Task: estimate the DFT (PBE) result for tetragonal SnWO5 (I4mm, no. 107) (at 6 GPa).
Answer: a 5.298 angstrom, unit-cell edge length c 8.942 angstrom, volumetric mass density 5.063 g cm⁻³, mean nearest-neighbour (NN) spacing 1.845 angstrom, min. O–1NN distance 1.768 angstrom and first-shell O bond distance (max.) 1.980 angstrom

Q: What does DFT (PBE) give for orthorhombic AuSn4 (Ccce, no. 68) (on the lattice of PdSn4)?
A: The D(E) averaged from about 0.2 eV below to about 0.2 eV above E_F is 0.419 states/eV per atom.

Q: What does r2SCAN meta-GGA give for cubic Sr2FeI6 (Fm-3m, no. 225)?
A: The calculated E_g^dir is 1.338 eV.

Q: What does DFT-LDA give for monoclinic In3AlN4 (Pm, no. 6) (+2% uniaxial strain along [100]) (remark: doubtful: the gap is so narrow that the bands may be inverted)?
A: The effective mass of electrons is 0.06 m₀.

Q: What does DFT (PBE) give for Hf2Nb (P-3m1) (at 4 GPa)?
A: The ΔV/V_0 is -3.150 %.

Q: What does vdW-DF give for orthorhombic TiVO4 (Imm2, no. 44)?
A: The atomic volume is 11.7 Å3/atom.

Task: estimate the PET-OMAD-S (machine-learned potential) result for IrPb (R-3m) (remark: without LO-TO splitting).
Answer: highest-frequency Γ mode without LO–TO splitting 155 cm-1

Task: estimate the DFT (PBE) result for orthorhombic NiCu (Cmmm, no. 65).
Answer: first-shell Ni bond distance (max.) 2.949 angstrom

Task: estimate the rev-vdW-DF2 result for rhombohedral Pt3NiTe4 (R3m, no. 160) (-3.6% uniaxial strain along [11-20]).
Answer: D(E) averaged from about 0.2 eV below to about 0.2 eV above E_F 0.494 states/eV per atom, total energy per atom referenced to zero strain 7.180 meV/atom and uniaxial stress σ (positive in tension) -2.652 GPa

Task: estimate the PET-OMat-S (machine-learned potential) result for monoclinic ScGaAl2N4 (Cm, no. 8).
Answer: compression modulus 167 GPa

Q: What does r2SCAN meta-GGA give for K2CuFeH6 (P4/mmm)?
A: The D(E) averaged from about 0.2 eV below to about 0.2 eV above E_F is 0.313 states/eV per atom, the spin polarisation near the Fermi level is -68.99 % and the largest local spin magnetic moment μ_spin is 2.080 μB.

Task: estimate the DFT (PBEsol) result for elpasolite Cs2AgBiBr6 (-0.8% biaxial strain in the (001) plane).
Answer: atomic volume 34.7 Å3/atom

Q: What does DFT (PBEsol) give for PtPdSi (Pm)?
A: The D(E) averaged from about 0.2 eV below to about 0.2 eV above E_F is 0.198 states/eV per atom.

Task: estimate the CHGNet 0.3.0+D3(BJ) (machine-learned potential) result for InSb-I.
Answer: atomic volume 35.3 Å3/atom
Measurements on it find a volume of 34.12 Å³/atom (diffraction).

Q: What does PET-OMat-S (machine-learned potential) give for tetragonal ScZrMnCo (P4mm, no. 99)?
A: The atomic volume is 16.0 Å3/atom.

Q: What does DFT (PBEsol) give for orthorhombic RuAsN (Pmn21, no. 31)?
A: The atomic volume is 12.3 Å3/atom.

Q: What does r²SCAN+D3(BJ) give for monoclinic Cu2NBr (C2, no. 5) (on the lattice of Cu2NCl)?
A: The D(E) averaged from about 0.2 eV below to about 0.2 eV above E_F is 0.408 states/eV per atom and the average Fermi velocity is 4.296 10⁵ m/s.

Task: estimate the DFT-LDA result for monoclinic ScGaN2 (C2, no. 5) (remark: doubtful: it includes the strain energy of another functional's geometry).
Answer: ΔE_f -1.52 eV atom⁻¹

Q: What does DFT (PBEsol) give for rhombohedral ScInO3 (R-3, no. 148)?
A: The lowest zone-center optical phonon frequency (negative if imaginary) is 126.1 cm-1, the average ε_∞ is 4.419, the n_∞ (orientational average) is 2.102 and the linear birefringence (e-ray index minus o-ray index) is -0.163.

Q: What does PBEsol+D3(BJ) give for hexagonal perovskite CsMgCl3 (+0.5% biaxial strain in the (0001) plane)?
A: The calculated E_g is 5.41 eV.
Experimentally, unstrained CsMgCl3 (P63/mmc) has a band gap of 8.5 eV.

Task: estimate the DFT (PBE) result for orthorhombic Na2Si2O5 (Ccc2, no. 37) (+1% biaxial strain in the (001) plane).
Answer: total energy per atom referenced to zero strain 1.039 meV/atom and mean in-plane normal stress in the tension-positive convention 1.369 GPa

Task: estimate the CHGNet 0.3.0+D3(BJ) (machine-learned potential) result for AlIn2Ga3As6 (P31m) (+3% shear strain between [11-20] and [0001]).
Answer: total energy per atom referenced to zero strain 0.248 meV/atom and τ_shear 0.159 GPa

Q: What does DFT (PBE) give for TiO2(B) (C2/m)?
A: The calculated E_g^dir is 2.901 eV.
As measured, TiO2 (anatase, I41/amd) has a smallest direct gap of 3.5 eV.

Task: estimate the r2SCAN meta-GGA result for rhombohedral InGaO3 (R3c, no. 161) (remark: without LO-TO splitting).
Answer: highest-frequency Γ mode without LO–TO splitting 657 cm-1

Task: estimate the HSE06 hybrid DFT result for a sheet of BAs.
Answer: E_vac − E_VBM 5.17 eV

Q: What does SevenNet-l3i5 (machine-learned potential) give for monoclinic Bi4AsO4Br (C2/m, no. 12) (-1% biaxial strain in the (001) plane)?
A: The total energy per atom referenced to zero strain is 1.116 meV/atom and the mean in-plane normal stress in the tension-positive convention is -0.894 GPa.

Q: What does DFT (PBEsol) give for cubic Ba2BiTaO6 (Fm-3m) (+1.5% uniaxial strain along [001], other dimensions held)?
A: The hole eff. mass (directional harmonic avg.) is 0.363 m₀.

Q: What does DFT (PBEsol) give for tetragonal In2TaNb3Ge4Sb2 (I4mm, no. 107)?
A: The D(E) averaged from about 0.4 eV below to about 0.4 eV above E_F is 0.532 states/eV per atom.

Q: What does vdW-DF-C09 give for fcc Ir (Fm-3m)?
A: The D(E) averaged from about 0.2 eV below to about 0.2 eV above E_F is 0.928 states/eV per atom, the average Fermi velocity is 7.860 10⁵ m/s, the isotropically averaged Drude plasma energy is 10.74 eV and the ρ_0λ averaged over transport directions is 3.660 10⁻¹⁶ Ω m².
In experiments on Ir (Fm-3m), the product of resistivity and mean free path is 3.8 10⁻¹⁶ Ω m² (film, 295 K, by Fuchs' model, Fuchs-Sondheimer fit of resistivity against thickness).

Task: estimate the DFT-LDA result for tetragonal Sn4ZnSe5 (I4/mmm, no. 139) (at 2 GPa).
Answer: D(E) averaged from about 0.2 eV below to about 0.2 eV above E_F 0.111 states/eV per atom

Q: What does DFT (PBEsol) give for tetragonal Cd2SSe (P4/mmm, no. 123) (+0.8% uniaxial strain along [001])?
A: The lowest zone-center optical phonon frequency (negative if imaginary) is 41.18 cm-1.

Q: What does RPBE give for rutile GeO2 (P42/mnm) (remark: doubtful: it includes the strain energy of another functional's geometry)?
A: The structural energy difference relative to the Pbcn form is -41.34 meV/atom.